First-principles data

Os in P6_3/mmc, hexagonal, +1% biaxial strain in the (11-20) plane; SevenNet-l3i5 (machine-learned potential); volume: 14.5 Å³/atom; vs experiment: unstrained Os (P63/mmc): volume = 13.99 Å³/atom (diffraction)
ordered Ga0.5In0.5P in P3m1, trigonal; DFT (LDA); volume: 22.1 Å³/atom
GaP in R-3m, rhombohedral; MS2; volume: 20.7 Å³/atom; vs experiment: GaP (F-43m): volume = 20.24 Å³/atom (diffraction)
LiGaO2 in P4mm, tetragonal; PBE+D3(BJ) (remark: doubtful); volume: 12.8 Å³/atom; vs experiment: LiGaO2 (Pna21): volume = 10.75 Å³/atom (diffraction)
Sr2ZrTiO6 in Fm-3m, -1% uniaxial strain along [001]; rigid-ion Morse (force field); volume: 13.1 Å³/atom
AlB2N3 in P6_3/mcm, hexagonal; rev-vdW-DF2; volume: 11.0 Å³/atom
SnPtS4 in P2/m, -2.25% biaxial strain in the (001) plane; DFT (LDA); volume: 18.5 Å³/atom
hcp Ru in P63/mmc, -1.6% biaxial strain in the (10-10) plane; GFN1-xTB (tight binding); volume: 13.7 Å³/atom; vs experiment: unstrained Ru (P63/mmc): volume = 13.57 Å³/atom (diffraction)
ScIn2AlN4 in Fmmm, orthorhombic; r2SCAN+D3(BJ)-ATM; volume: 11.2 Å³/atom
RuTiS4 in Cmmm, orthorhombic, at 2.5 GPa; DFT-PBEsol; volume: 17.6 Å³/atom
rock-salt MgTe, +1% biaxial strain in the (001) plane; WC; volume: 26.3 Å³/atom; vs experiment: unstrained MgTe (P63mc): volume = 33.00 Å³/atom (diffraction)
B3AlN3As in P3m1, trigonal; DFT-PBEsol; volume: 8.8 Å³/atom
SnGeSi6O16 in C2, monoclinic; rigid-ion Morse (force field); volume: 14.8 Å³/atom
Pb3ZrTi2O9 in Cmm2, +3.6% uniaxial strain along [010]; MACE-MPA-0 (machine-learned potential); volume: 14.2 Å³/atom
K2AgGaCl6 in Fm-3m; DFT-PBEsol; volume: 24.9 Å³/atom
In3GaTe2Se2 in F222, orthorhombic, +1% uniaxial strain along [001]; DFT (r2SCAN); volume: 30.2 Å³/atom
Ca2BiVO6 in I4/m; DFT-PBE; volume: 13.4 Å³/atom
α-quartz SiO2 in P3_121, trigonal; SevenNet-0 (machine-learned potential); volume: 13.4 Å³/atom; vs experiment: volume = 12.58 Å³/atom (diffraction)
Sr2RuSnO6 in I4/m, tetragonal, +1.6% biaxial strain in the (001) plane; DFT-PBEsol; volume: 12.9 Å³/atom
In3GaAs3P in Amm2, orthorhombic; r2SCAN+D3(BJ)-ATM; volume: 26.0 Å³/atom
Ca2PbHfO6 in I4/m, tetragonal; DFT-PBE; volume: 13.9 Å³/atom
Cd2LaTaN4 in I-4m2, tetragonal, at 12 GPa; DFT-PBEsol; volume: 13.0 Å³/atom
NbW2 in Fmmm; PET-MAD-S 1.6 (machine-learned potential); volume: 16.6 Å³/atom
Sc2O3 in R3m, at 4 GPa; DFT (r2SCAN); volume: 12.1 Å³/atom; vs experiment: Sc2O3 (Ia-3) at ambient pressure: volume = 11.89 Å³/atom (296 K, diffraction)